hybrid DFT (HSE06) gives SnPb2STe2 in Imm2, orthorhombic a calculated electronic band gap of 0.52 eV.

vdW-DF3-opt1 predicts that C14H9I in Pnma, orthorhombic (at 6 GPa) (remark: doubtful) has a hole effective mass mh* harmonically averaged over directions of 1.442 m_0.

DFT (r2SCAN) predicts that ZnO in P3m1, trigonal (+3.6% biaxial strain in the (0001) plane, other dimensions held) has a ⟨dNN⟩ of 2.020 Å, a shortest O–neighbor distance in the first coordination shell of 2.013 Å and a d_max from O to its first coordination shell of 2.028 Å.

r2SCAN+D3(BJ)-ATM gives TaAlW2Mo2 in I4/mmm, tetragonal a D(E) averaged from about 0.4 eV below to about 0.4 eV above EF of 0.833 states/eV per atom.

DFT (PBEsol) predicts that V2IrCo in R-3m, rhombohedral (remark: not the ground state) has a heat of formation of -0.17 eV/atom.

DFT (PBEsol) gives ErAgTe2 in P-421m, tetragonal (at 4 GPa) a mean atomic volume of 25.8 Å^3/atom.

DFT-LDA gives Ni2B in I4/mcm, tetragonal a D(E) averaged from about 0.2 eV below to about 0.2 eV above EF of 0.611 states/eV per atom.

DFT (PBEsol) predicts that LaAuCdAs2 in P3m1, trigonal has a D(E) averaged from about 0.2 eV below to about 0.2 eV above EF of 0.030 states/eV per atom, a C11 of 134.5 GPa, a C12 of 45.15 GPa, a C13 of 29.06 GPa, a C33 of 84.36 GPa and a C44 of -11.68 GPa.

PET-OMAD-S (machine-learned potential) gives CaNiF6 in R-3, rhombohedral a bulk modulus B0 of 21 GPa.

PBEsol+DMFT gives Ca2Ni4AgSb3 in P-4m2, tetragonal a calculated electronic band gap of 0.00 eV.

DFT (PBEsol) gives CuAsS in Pbcn a mean atomic volume of 18.8 Å^3/atom. In experiments on CuAsS (Pnma), the volume is 19.37 Å³/atom (diffraction).

hybrid DFT (HSE06) predicts that AlB2N2P in P3m1, trigonal (at 6 GPa) has a mean atomic volume of 9.1 Å^3/atom.